1. FeCo3PdNi3 in P-4m2, +2.4% strain along the [001] axis, no transverse cell relaxation: PBEsol calculated band gap 0.00 eV
2. Ir3Ni2Ge2Si3 in Cmmm: LDA density of states within about 0.2 eV of the Fermi level 0.342 states/eV per atom
3. CdHgBr4 in C2/m, on the lattice of CdHgCl4: RPBE mean electron effective mass 0.25 m_e
4. Ge8SSe3Te4 in Pm: rev-vdW-DF2 formation energy -0.16 eV/atom
5. Ti2N2O in Cmc21, -1.5% biaxial strain in the (010) plane: PBEsol energy relative to the unstrained cell 3.080 meV/atom, mean in-plane stress, positive in tension -1.866 GPa
6. ordered Ge0.75Si0.25 in P6_3mc, -2.4% isotropic strain within the (0001) plane: MACE-MPA-0 (machine-learned potential) (remark: without LO-TO splitting) highest zone-center phonon frequency 362 cm-1
7. YScInN3 in P3m1: LDA static dielectric constant 43.8
8. RbLiO8Br2 in R3m: PBE+D3(BJ) calculated smallest direct gap 2.453 eV
9. ZrTi3O8 in Cm, -3% biaxial strain in the (100) plane: PBE (remark: doubtful) hole mass (harmonic mean over directions) 3.928 m_e
10. Pb5CdTe6 in C2/m, +2% uniaxial strain along [100]: PBEsol volume 32.5 Å³/atom
11. FePtAuNi in Pmmm, on the lattice of FePtPdNi: PBE density of states within about 0.2 eV of the Fermi level 0.985 states/eV per atom, mean Fermi velocity 2.678 10⁵ m/s, spin polarisation near the Fermi level -68.65 %, largest spin moment on one atom 3.090 μB
12. GeSb2Te4, atomically thin sheet: HSE06@PBE calculated band gap 0.71 eV
13. Rb2Zn3GeAs4 in C222, -2% isotropic strain within the (001) plane: PBEsol (remark: doubtful) density of states within about 0.2 eV of the Fermi level 0.116 states/eV per atom
14. MnFe2Co2 in Fmmm, +0.75% biaxial strain in the (001) plane: PBE density of states within about 0.2 eV of the Fermi level 1.095 states/eV per atom, spin polarisation near the Fermi level 9.23 %, largest spin moment on one atom 2.464 μB
15. Al2Ga4P3As3 in P1, -1% uniaxial strain along [010]: r2SCAN longest distance from As to its first shell of neighbours 2.452 Å, mean transverse strain 0.227 %
16. vacancy-ordered double perovskite Cs2PbCl6 in Fm-3m, external pressure of 6 GPa: GLLB-SC calculated smallest direct gap 2.233 eV
17. ordered Zr0.5Ti0.5N in P4/mmm, +1% axial strain in the [001] direction: PET-OMat-S (machine-learned potential) (remark: without LO-TO splitting) highest zone-center phonon frequency 539 cm-1
18. cubic BaTiO3 in Pm-3m, +1% uniaxial strain along [001]: GW (G₀W₀@PBE) calculated smallest direct gap 3.189 eV; vs expt.: unstrained BaTiO3 (Pm-3m): band gap 3.41 eV (thermal gap from high-temperature equilibrium conductivity (above 600 C), conductivity minimum vs PO2)
19. H4InNF4 in I4/mcm: r²SCAN+rVV10 (remark: doubtful: it includes the strain energy of another functional's geometry) formation energy -1.69 eV/atom
20. pyrargyrite (Ag3SbS3), -0.8% isotropic strain within the (0001) plane: PW91 mean electron effective mass 0.43 m_e
21. SiGe7 in P3m1: GFN1-xTB (tight binding) volume 24.0 Å³/atom
22. PtNi2 in Immm: PBEsol lattice constant a 2.635 Å, lattice constant b 3.558 Å, lattice constant c 7.733 Å, density 14.31 g/cm³, mean distance to the nearest neighbour 2.537 Å
23. ordered Mg0.25Zn0.75O in Pm: PBE formation energy -1.75 eV/atom
24. GaAlSe3 in Pmn2_1: PBEsol volume 25.9 Å³/atom
25. Ag3ScF2Cl4 in I4/mmm, in the unit cell of Na3ScF2Cl4: r2SCAN mean distance to the nearest neighbour 2.354 Å, mean distance from the Ag site to its first shell of neighbours 2.545 Å
26. RuTaO4 in P21/c: SevenNet-0 (machine-learned potential) shear modulus (Hill average) 78.96 GPa, Young's modulus (Hill average) 213.7 GPa, Poisson's ratio (Hill average) 0.353, longitudinal speed of sound in a polycrystal 6.181 km/s, transverse speed of sound in a polycrystal 2.945 km/s, elastic Debye temperature 450.1 K
27. BaCaHfZrO6 in I-4, +0.5% isotropic strain within the (100) plane: MACE-MPA-0 (machine-learned potential) energy relative to the unstrained cell 0.684 meV/atom, mean in-plane stress, positive in tension 1.529 GPa
28. AlB2-type ZrB2: LDA volume 9.9 Å³/atom; vs expt.: volume 10.18 Å³/atom (diffraction)
29. MoC in P6_3/mmc: PET-MAD-S 1.6 (machine-learned potential) formation energy -0.04 eV/atom; vs expt.: MoC (phase not stated): formation enthalpy -8.368 kJ/mol (298 K)
30. GeSiC2 in P3m1, +2% biaxial strain in the (0001) plane: PBE volume 11.7 Å³/atom
31. Hg3Zn3SeTe5 in P3m1: PBEsol formation energy -0.25 eV/atom
32. LuYAl2O6 in P-3m1: PBE (remark: doubtful) calculated band gap 3.52 eV